Calculated properties

- anti-La2O3-type Mg3N2, (11-20) in-plane biaxial strain of -3%: mBJ theoretical band gap 3.20 eV; vs expt.: unstrained Mg3N2 (Ia-3): band gap 2.8 eV
- BaN2Zr (No. 166): PET-OMAD-S (machine-learned potential) G_VRH 88.80 GPa, isotropic Young's modulus in the Voigt–Reuss–Hill (VRH) scheme 220.2 GPa, stiffness matrix element C11 261.7 GPa, stiffness matrix element C12 78.41 GPa, stiffness matrix element C13 68.88 GPa, stiffness matrix element C33 316.2 GPa
- Al2SnN (P63/mmc): PET-MAD-S 1.6 (machine-learned potential) (remark: doubtful: it relaxed to a cell whose proportions differ from the given one's by over 8%) ΔHf -0.18 eV/atom
- Y5O7 (C2/m), +1.5% uniaxial strain along [010]: DFT (PBEsol) average volume per atom 13.5 Å³ per atom